tetragonal Ge2TaV2Zr in P4mm, tetragonal by PBEsol => volume 15.6 Å³ per atom
2-MnP4 in P-1, triclinic by HSE06 => volume 14.3 Å³ per atom [experiment: volume = 14.61 Å³/atom (diffraction)]
Mg2Zn3HgO6 in C2 by HSE06 => volume 10.4 Å³ per atom
CaY2Ag2Au in I4mm by MACE-MPA-0 (machine-learned potential) => volume 24.5 Å³ per atom
Pb3SnS4 in R-3m, at 6 GPa by PET-MAD-S 1.6 (machine-learned potential) => volume 24.0 Å³ per atom
monoclinic AgCuHgSe2SnTe2 in C2, monoclinic by HSE06 => volume 29.3 Å³ per atom
trigonal ordered MgSe0.5Te0.5 in P3m1, trigonal, at p = 3 GPa by mBEEF => volume 28.0 Å³ per atom
2H-Se2W in P63/mmc, hexagonal by rVV10 => volume 21.4 Å³ per atom [experiment: volume = 20.15 Å³/atom (diffraction)]
Ta3Mo in Cmmm by r2SCAN+D3(BJ)-ATM => volume 17.2 Å³ per atom
Ba4Mg2CuAuSn4 in Imm2 by HSE12s => volume 33.5 Å³ per atom
hexagonal Co2TeY2 in P-6m2, hexagonal by HSE06 (remark: doubtful) => volume 22.7 Å³ per atom
cubic Ni2Si in Fm-3m, cubic by PBEsol => volume 12.1 Å³ per atom [experiment: Ni2Si (P63/mmc): volume = 10.22 Å³/atom (diffraction)]
orthorhombic HfPt5 in Cmmm, orthorhombic by SevenNet-0 (machine-learned potential) => volume 16.3 Å³ per atom
SrMgAl4 in P6/mmm by rVV10 => volume 22.5 Å³ per atom
monoclinic CdMgS2SeSn in Cm, monoclinic by r2SCAN+D3(BJ)-ATM => volume 21.6 Å³ per atom
trigonal Ge8PbSn3 in P3m1, trigonal, under biaxial strain of -2.25% in the (11-20) plane by r2SCAN+rVV10 => volume 26.1 Å³ per atom
Mn3CuN in P-4m2 by HSE06 => volume 13.1 Å³ per atom
MoB4 in P63/mmc by TM => volume 8.1 Å³ per atom
orthorhombic Mo3NbTa2 in Amm2, orthorhombic by HISS => volume 16.5 Å³ per atom
monoclinic AuCuRb2Se2 in C2/m, monoclinic, +2% [001] uniaxial strain by PBEsol => volume 33.8 Å³ per atom
LiScI4 in P2/m by HSE06+D3 => volume 35.5 Å³ per atom
monoclinic ordered In0.5Al0.5Cl3 in C2, monoclinic, under biaxial strain of +0.5% in the (001) plane by r2SCAN+D3(BJ) => volume 24.7 Å³ per atom
orthorhombic CaCu2O3 in Pmmn, orthorhombic by MACE-MPA-0 (machine-learned potential) => volume 12.8 Å³ per atom
HfSnO4 in Cmmm, -1.5% biaxial strain in the (001) plane by PBEsol => volume 12.1 Å³ per atom
rhombohedral GeSc2SiTe6 in R3, rhombohedral by optPBE-vdW => volume 32.2 Å³ per atom
orthorhombic CaRhZn in Imma, orthorhombic by N12 => volume 17.8 Å³ per atom
tetragonal AsBr2Cl4Cs2Na in I4/mmm, tetragonal by PET-MAD-S 1.6 (machine-learned potential) => volume 30.8 Å³ per atom
orthorhombic CNVZr3 in Imm2, orthorhombic by HSE06 => volume 15.2 Å³ per atom
D019 Al3Y in P63/mmc, hexagonal by mBEEF => volume 19.5 Å³ per atom
rhombohedral Ag5Sn in R32, rhombohedral by r2SCAN+D3(BJ)-ATM => volume 18.0 Å³ per atom
β-cristobalite-type GeO2 in I-42d, tetragonal, +1.2% [001] uniaxial strain by HSE06 => volume 16.6 Å³ per atom [experiment: unstrained GeO2 (P42/mnm): volume = 9.20 Å³/atom (diffraction)]
triclinic AlGaMgS2SeTe in P1, triclinic, under biaxial strain of -1.6% in the (001) plane by PET-OMat-S+D3(BJ) (machine-learned potential) => volume 24.5 Å³ per atom